Simulation summary

face-centered cubic aluminium, (111) face, thickness t = 16.3 Å | PBE | work function φ: 4.06 eV; vs experimental value: work function 4.3 eV (single crystal, (111) face)
Al4InGaTe2Se4, 2D slab | PBEsol | average nearest-neighbor distance: 2.507 Å | out-of-plane distance between the outermost atoms: 5.232 Å | lattice parameter a: 3.889 Å | lattice constant b: 20.12 Å | average distance d_avg from In to the 4 nearest atoms: 2.682 Å | average distance d_avg from Al to the 4 nearest atoms: 2.544 Å
2H-tungsten(IV) telluride (#194), 2D slab, 2-layer-thick film | HSE06 | calculated energy band gap: 1.46 eV; vs experimental value: WTe2 (1T', 6-layer polytype): band gap 0.06 eV (quantum spin Hall monolayer on bilayer graphene/6H-SiC, scanning tunneling spectroscopy)
In4GaP2As3 (#44) | PET-MAD-S 1.6 (machine-learned potential) | bulk modulus B0: 60 GPa
Si5Ge3Sn2 (#160), Mn substitutional on Si (site 2 of 5), with 6.67% manganese | PBE | density of electronic states g(E) within roughly 0.4 eV on either side of the Fermi level: 0.153 states/eV per atom | spin polarisation near the Fermi level: 38.62 % | total magnetization of the cell: 3.469 Bohr magnetons | largest atomic spin magnetic moment: 3.343 Bohr magnetons
sphalerite (zinc(II) sulfide), (110) face, thickness t = 7.6 Å | PBEsol | VBM depth below vacuum: 6.06 eV; vs experimental value: ionisation energy 7.5 eV ((110) face, photoemission)
Ga4AlIn3N8 (#166) | PBE (remark: doubtful) | hole conductivity effective mass (directional harmonic mean): 0.476 m_e
ZrNb2Mo3C6 (P2/m) | PBEsol | density of electronic states g(E) within roughly 0.4 eV on either side of the Fermi level: 0.427 states/eV per atom
GaAlN2 (#160) | PBEsol | average high-frequency dielectric constant: 5.226 | orientationally averaged refractive index in the long-wavelength limit: 2.286 | birefringence (ne − no): -0.002; vs experimental value: Al0.5Ga0.5N (alloy, P63mc): electronic permittivity 4.4 (film, in the basal plane, infrared ellipsometry)
Mg3CdZn4O8 (#156) | MACE-MPA-0+D3(BJ) (machine-learned potential) | bulk modulus B0: 125 GPa
Co2FeSi (Fm-3m) | r2SCAN | largest atomic spin magnetic moment: 3.086 Bohr magnetons; vs experimental value: ordered moment 2.6 μB (L2_1 full Heusler, for Fe, 300 K, XMCD at L2)
Ba5Si3 (#130) | r2SCAN+SOC (remark: doubtful: it includes the strain energy of another functional's geometry) | formation energy: -0.46 eV atom⁻¹; vs experimental value: formation enthalpy -339 kJ/mol, or -0.439 eV per atom (give or take 0.054, by Knudsen effusion)